With rev-vdW-DF2, we obtain for HfNbPt<sub>2</sub>S<sub>8</sub> (P2/m) a calculated band gap of 0.00 eV. Calculations on alpha-nitrogen (N) (Pa-3 starting geometry) with DSH yield a calculated band gap of 15.03 eV. Measurements on N2 (Pa-3) find an optical gap of 8.5 eV (film, 6 K, VUV absorption). Calculations on Ag<sub>8</sub>In<sub>3</sub>Sn (R3m) (uniaxial strain ∥ [0001]: +2%) with HSE06 hybrid DFT yield a calculated band gap of 0.00 eV. With r2SCAN meta-GGA, we obtain for Sc2AlSb (Cmcm) a calculated band gap of 0.00 eV. Calculations on V<sub>4</sub>IrNi<sub>3</sub> (R-3m) (at 6 gigapascals) with r2SCAN meta-GGA yield a calculated band gap of 0.00 eV. With r2SCAN meta-GGA, we obtain for InAl<sub>5</sub>P<sub>2</sub>As<sub>4</sub> (P3m1) (at 0.5 gigapascals) a calculated band gap of 0.99 eV. With HSE06 hybrid DFT, we obtain for Ta<sub>4</sub>CoW<sub>5</sub> (P4/mmm) (at the lattice parameters of Ta<sub>4</sub>NbW<sub>5</sub>) a calculated band gap of 0.00 eV. With r2SCAN meta-GGA, we obtain for Mo<sub>2</sub>WGe<sub>2</sub> (P4/mbm) (at the lattice parameters of Ti<sub>2</sub>WGe<sub>2</sub>) a calculated band gap of 0.00 eV. With PBE0-1/3, we obtain for PbHfO3 (R-3) a calculated band gap of 5.16 eV. When PbHfO3 (perovskite, Pbam) is measured, the band gap is 3.4 eV (optical measurement). Calculations on Ti<sub>2</sub>NbPt<sub>3</sub> (Amm2) with BEEF-vdW yield a calculated band gap of 0.00 eV. Calculations on Nb<sub>5</sub>Cu<sub>2</sub> (I4/mmm) with HSEsol yield a calculated band gap of 0.00 eV. With HSE06 hybrid DFT, we obtain for Cd<sub>3</sub>S<sub>2</sub>Te (Cm) (Cm site ordering) a calculated band gap of 1.41 eV. Calculations on Pd<sub>2</sub>Te<sub>3</sub> (R-3m) with HSE06+D3(BJ) yield a calculated band gap of 0.00 eV. With DFT-LDA, we obtain for CaYSe2 (R-3m) (+3% biaxial strain in the (0001) plane) a calculated band gap of 0.00 eV. Calculations on Mg4Au3Ga (R-3m) with HSE06 hybrid DFT yield a calculated band gap of 0.00 eV. With GW (G₀W₀@HSE06), we obtain for ZrSn2O6 (P-31m) a calculated band gap of 5.60 eV.